First-principles data

Pb2ScTaO6 (P4/mmm) (on the lattice of Ba2ScTaO6) was studied in DFT (PBEsol), where its mean nearest-neighbor separation equals 2.160 Å and its average of the 12 shortest interatomic distances from the Pb site equals 2.912 Å.
Sr3CdIrO6 (R-3c) was studied in DFT-LDA, where its a-axis lattice constant equals 9.409 Å, its cell parameter along the c axis equals 11.58 Å, its crystal density equals 7.446 g/cc, its mean nearest-neighbor separation equals 2.160 Å, its shortest bond length from O to its first coordination sphere equals 2.002 Å and its maximum distance from O to its first-shell neighbors equals 2.002 Å. Experiment gives Sr3CdIrO6 (R-3c) a = 9.657 Å (powder).